{"formula": "BaMg2AgSi", "sg": "I4mm", "xc": "r²SCAN+SOC", "volume [Å³ per atom]": 25.2}
{"formula": "L12 AuCu3", "xc": "HISS", "volume [Å³ per atom]": 13.4, "measured": "volume = 13.08 Å³/atom (diffraction)"}
{"formula": "CoNi5", "sg": "P2/m", "xc": "MEAM (force field)", "volume [Å³ per atom]": 11.0}
{"formula": "Ba2CuH6", "sg": "I4/mmm", "xc": "MACE-MPA-0 (machine-learned potential)", "volume [Å³ per atom]": 13.7}
{"formula": "Sr2TiRuO6", "sg": "Fm-3m", "xc": "HSE06", "volume [Å³ per atom]": 11.9}
{"formula": "CrPd4", "sg": "I4/m", "xc": "MACE-MPA-0 (machine-learned potential)", "remark": "not the ground state", "volume [Å³ per atom]": 15.2}
{"formula": "Cu4Si", "sg": "I4/m", "xc": "r²SCAN+SOC", "volume [Å³ per atom]": 11.6}
{"formula": "ordered LiTe0.5S1.5", "sg": "P21/c", "xc": "PBEsol", "volume [Å³ per atom]": 19.4}
{"formula": "Mg2YSc3Pd6", "sg": "I4mm", "xc": "r2SCAN", "volume [Å³ per atom]": 17.8}
{"formula": "ordered ScCu2Al2.5Ga0.5", "sg": "Cmmm", "xc": "r2SCAN", "volume [Å³ per atom]": 15.5}
{"formula": "Pd3Se2", "sg": "R32", "xc": "PET-OMat-S (machine-learned potential)", "volume [Å³ per atom]": 19.4}
{"formula": "ordered Ga0.2Al0.8N", "sg": "Immm", "xc": "PBEsol", "volume [Å³ per atom]": 8.5}